Computed values

At the PBE level, thallium bismuth sulfide (space group Fd-3m) shows a formation energy of -0.41 eV/atom.
At the r2SCAN level, SrNiAl4 (space group Cmcm) shows a formation energy of -0.36 eV/atom.
According to PBE, MoCoTeO6 (space group P21212) has a formation energy of -1.35 eV/atom.
According to r2SCAN, NiCaNaH6 (space group F-43m) has a formation energy of -0.38 eV/atom.
According to r2SCAN, Cu3Mg2O6 (space group C2/m) has a cell volume per atom of 10.6 Å³/atom.
At the r2SCAN level, NaMnS2 (space group C2/m) shows a largest site-resolved magnetic moment of 3.63 μ_B, a μ_0M_s of 0.00 T and an energy by which FM order is favored over the best competing order of -59 meV per magnetic atom.
According to r2SCANh, ilmenite-type magnesium metagermanate (space group R-3) has a cell volume per atom of 9.6 Å³/atom. When it is measured, the volume is 9.67 Å³/atom (diffraction).
At the PBE level, C15 Laves phase Ir2Ce shows a formation energy of -0.77 eV/atom.
At the PBE level, cesium dichloroiodide (space group R-3m) shows a calculated Eg^dir of 2.48 eV.
According to r2SCAN+rVV10, NaK2Sb (space group P4/nmm) has a cell volume per atom of 32.5 Å³/atom.
According to r2SCAN, MgV2O6 (space group C2) has a shear modulus of 6.5 GPa and an E-modulus of 15 GPa.
At the r2SCAN+U level, Mo5Li4O10 (space group P-1) shows a cell volume per atom of 10.4 Å³/atom.
At the r2SCAN+U level, CrMn2NaO6 (space group C2/c) shows a formation energy of -2.06 eV/atom.
According to r2SCAN, lanthanum beryllate (space group C2/c) has a formation energy of -3.36 eV/atom.
According to DD-RSH-CAM with spin-orbit coupling, HfSr2O4 (space group P21/c) has a calculated bandgap of 7.09 eV.
At the PBE level, Ta2VC2 (space group R-3m) shows a formation energy of -0.54 eV/atom.
According to r2SCAN, D019 Rh3Mo (space group P63/mmc) has a shear modulus of 142 GPa and an E-modulus of 367 GPa.
At the r2SCAN level, MgScGe (space group P-62m) shows a largest site-resolved magnetic moment of 0.44 μ_B, a μ_0M_s of 0.19 T, a spin polarization ratio at the Fermi energy (absolute value) of 42 % and an energy by which FM order is favored over the best competing order of 35 meV per magnetic atom.
According to HSE06, TlCuHfTe3 (space group P21/m) has a calculated Eg^dir of 0.74 eV.
According to PBE, Cu8BaAs4 (space group I4/m) has a total magnetic moment per atom of 0.00 μB/atom.
At the B3LYP level, RbF3 (space group R-3m) shows a total magnetic moment per atom of 0.00 μB/atom.
According to r2SCAN, Li2BeH4 (space group P21/c) has a r2SCAN high-frequency relative permittivity of 2.84.
At the r2SCAN level, ReV6Ge (space group Pm-3) shows a total magnetic moment per atom of 0.00 μB/atom.
At the r2SCAN+U level, FeNbF6 (space group P-1) shows a formation energy of -2.99 eV/atom.